First-principles data

Formula, Space group, System, Functional, Remark, Computed smallest direct gap [eV], observed
BiSeI, "Pnma, No. 62", "(010) surface, film thickness 8.5 Å", DFT-PBEsol, -, 1.774, "BiSeI (Pnma): smallest direct gap = 1.39 eV (film, room-temperature photoluminescence peak)"
AgBSe2, "P-1, No. 2", "2D sheet, thickness 1 layer", GW (G0W0@r²SCAN), -, 3.511, -
Cu2GeS3, "Fdd2, No. 43", -, HSE12s, -, 1.306, Cu2GeS3 (Cc): band gap = 1.59 eV (exciton photoluminescence)
TeAsI, "P2_1/m, No. 11", "2D sheet, thickness 1 layer", DFT (LDA), -, 1.218, -
ordered PbS0.6Se0.4, "C2/m, No. 12", "(110) surface, film thickness 8.0 Å", DFT-r2SCAN, -, 1.301, -
NaAsS2, "C2/c, No. 15", "(001) surface, film thickness 5.5 Å", DFT-PBEsol, -, 1.033, bulk NaAsS2 (P21/c): band gap = 2.23 eV
Ba2GeO2Te2, "P2_1/m, No. 11", "(010) surface, film thickness 9.6 Å", DFT-r2SCAN, -, 1.888, -
TlCl, "Fm-3m, No. 225", -, DFT-r2SCAN, -, 2.716, TlCl (Pm-3m): smallest direct gap = 3.42 eV
VK3O4, "I-42m, No. 121", "(100) surface, film thickness 8.3 Å", DFT-PBEsol, -, 2.784, -
HfSeH2, R-3m, -, r²SCAN+rVV10, -, 1.192, -
Ga2Ge2O7, C2/m, "(010) surface, 8.5 Å film", DFT-PBEsol, -, 2.799, -
Li2SeI6, "R-3, No. 148", "2D sheet, thickness 1 layer", HSE06+D3, -, 2.656, -
WBa3O6, "C2/m, No. 12", -, DFT-PBEsol, -, 3.065, -
In2Ga2BAs5, Cm, -, DFT-HSE06, -, 0.819, -
TiBaF6, "R-3m, No. 166", "(11-20) surface, film thickness 3.7 Å", HISS+SOC, -, 8.142, -
IrP2, "P2_1/c, No. 14", -, DFT-HSE06, -, 2.165, -
Al2GaAs2Sb, "Imm2, No. 44", "(010) surface, film thickness 6.2 Å", r²SCAN+D3(BJ)-ATM, -, 1.144, -
CdPb4STe4, "R-3m, No. 166", "(11-20) surface, film thickness 8.8 Å", HSE12, -, 1.928, -
ordered Mg0.4Cd0.6S0.2Te0.8, "R3m, No. 160", -, TM, -, 1.145, -
CaAuP, P63/mmc, "(11-20) surface, 4.2 Å film", mBEEF, -, 1.131, -
Al5Ga2N7, "C2/m, No. 12", "(100) surface, film thickness 9.1 Å", DFT-HSE06, "doubtful: the cells may differ in a second way, such as a distortion that only some of them made, so their differences needn't come from the stated change", 3.370, -
Ga2In4Te3Se3, "Cm, No. 8", "2D sheet, 2 ML", DFT (LDA), -, 0.790, -
TlCsTeSe2, "C2/m, No. 12", "(010) surface, film thickness 8.1 Å", DFT-PBEsol, -, 0.249, -
ordered Mg0.5Hg0.5Te, "Pmn2_1, No. 31", -, DFT (LDA), -, 0.478, -